Computed values

TiZrO<sub>4</sub> (I4<sub>1</sub>/amd, #141) was studied in DFT-LDA, where its directionally averaged hole effective mass (harmonic mean) equals 3.073 m_0.
Within DFT (PBE), AlGa<sub>2</sub>ScN<sub>4</sub> (P3m1, #156) ((0001)-plane biaxial strain: +3.6%) is found to have a strain energy per atom of 29.42 meV atom⁻¹ and a direction-averaged in-plane stress σ<sub>ip</sub> (positive for tension) of 10.18 GPa.
Within rSCAN, a sheet of GaSe is found to have an electron affinity χ of 3.68 eV.
Within DFT (PBE), Fe<sub>3</sub>CrO<sub>6</sub> (R3, #146) ((0001)-plane biaxial strain: -1%) is found to have an atomic volume of 9.9 Å³/atom.
SnNi<sub>4</sub>V<sub>4</sub>Si<sub>3</sub> (P-43m, #215) (uniaxial [111] strain of -2.4%) was studied in DFT (PBE) (remark: doubtful), where its electronic DOS in a window of about ±0.4 eV centered on the Fermi energy equals 0.919 states/eV per atom and its spin polarization near the Fermi level equals 72.43 %.
MoNb (Pm-3m, #221) was studied in SevenNet-0 (machine-learned potential), where its G<sub>Hill</sub> equals 35.38 GPa, its VRH Young's modulus equals 100.9 GPa, its single-crystal elastic constant C11 equals 282.6 GPa, its single-crystal elastic constant C12 equals 196.4 GPa, its single-crystal elastic constant C44 equals 31.00 GPa and its polycrystalline Poisson's ratio ν (Hill average) equals 0.425.
Nb2CoInS2 (Pm) was studied in SCAN (remark: doubtful: it includes the strain energy of another functional's geometry), where its formation energy from the elements equals -0.51 eV per atom.
TlKBr<sub>2</sub> (P-3m1, #164) was studied in DFT (PBEsol), where its atomic volume equals 35.4 Å³/atom.
SiO<sub>2</sub> (Ima2, #46) was studied in HSE06@PBE, where its calculated smallest direct gap equals 7.690 eV. In experiments on SiO2 (P42/mnm), the optical gap is 8.75 eV (single crystal, 290 K, optical absorption threshold).
C49 ZrSi<sub>2</sub> (biaxially strained by +1% in the (001) plane, cell otherwise fixed) was studied in DFT-LDA, where its electronic DOS in a window of about ±0.2 eV centered on the Fermi energy equals 0.240 states/eV per atom.
Within DFT (PBEsol), RuNb (R-3m, #166) is found to have an a of 2.840 Å, a c of 13.26 Å, a ρ of 10.44 g/cc and an average nearest-neighbor distance of 2.751 Å.
Within PET-MAD-S 1.6 (machine-learned potential), KAgGeF6 (F-43m) is found to have a formation energy from the elements of -2.50 eV per atom.
Within DFT (PBE), NiAs-type CrSb (↑↓↑↓ spin stacking of (0001) planes) (remark: doubtful: it includes the strain energy of another functional's geometry) is found to have an energy relative to the FM-initialized state of -107.7 meV per Cr atom.
Within HSE06@PBE, PbCsBr<sub>3</sub> (Pnma, #62) is found to have a calculated smallest direct gap of 3.681 eV.
Within DFT (PBEsol), Al<sub>2</sub>Ni<sub>3</sub>Mn (I4/mmm, #139) (I4/mmm ordering, 56% unlike pairs) is found to have a ρ of 6.733 g/cc, an average nearest-neighbor distance of 2.466 Å, an a of 4.028 Å and a c of 17.32 Å.
Within hybrid DFT (HSE06), PbRuO2Se (P4/mmm) (at 15 GPa) is found to have a calculated bandgap energy of 0.00 eV.